According to optB86b-vdW, Tl2Hg3Se4 (C2/c) has a formation energy of -0.24 eV per atom.
At the r²SCAN+D4 level, tetragonal scheelite BiVO4 (I41/a) shows a formation energy of -2.17 eV per atom.
At the optB86b-vdW level, 2-MnP4 shows a formation energy of -0.42 eV per atom.
At the revPBE+D3 level, MnP-type PtGe (Pnma) shows a formation energy of -0.50 eV per atom. Measurements on PtGe (Pnma) find a formation enthalpy of -91 kJ/mol (by direct synthesis calorimetry).
At the r²SCAN, corrected for spin-orbit coupling level, ZrIr (Pm-3m) shows a formation energy of -0.83 eV per atom.
According to RPA, PrPt (Pnma) (on the r2SCAN structure) has a formation energy of -1.10 eV per atom. When PrPt (Cmcm) is measured, the formation enthalpy is -206.9 kJ/mol (298 K, high temperature calorimetry).
At the rVV10 level, PbVO3Cl (Pnma) shows a formation energy of -2.08 eV per atom.
According to r²SCANh, rock salt AgCl (Fm-3m) has a formation energy of -0.69 eV per atom. When AgCl (Fm-3m) is measured, the formation enthalpy is -127.1 kJ/mol (chlorargyrite, 298.15 K).
At the r²SCAN level, alpha-Cs3Sb2Cl9 (P321) shows a formation energy of -1.64 eV per atom.
At the AM05 level, YbAs (Fm-3m) shows a formation energy of -1.14 eV per atom. Experiment gives it a formation enthalpy of -61.8 kcal/mol (NaCl structure).
At the r²SCAN0 level, Mg3Sb2 (P-3m1) shows a formation energy of -0.58 eV per atom. Experiment gives it a formation enthalpy of -240 kJ/mol, or -0.49 eV/atom (298 K, thermochemical tables).
According to LAK, pyrite FeS2 (Pa-3) has a formation energy of -0.36 eV per atom. Measurements on it find a formation enthalpy of -171.5 kJ/mol (pyrite, 298.15 K).
At the PBEsol level, YAl2 (Fd-3m) shows a formation energy of -0.55 eV per atom. When it is measured, the formation enthalpy is -160 kJ/mol (give or take 0.026, at 298 K, by high-temperature Calvet calorimetry).
At the r²SCAN+D3 level, fluorite-type SrF2 shows a formation energy of -4.28 eV per atom. Measurements on it find a formation enthalpy of -1216.3 kJ/mol (298 K).
According to revPBE, NaBa4Sb3O12 (Im-3m) has a formation energy of -1.94 eV per atom.
According to HSEsol, CaTa2O6 (Pnma) has a formation energy of -3.19 eV per atom.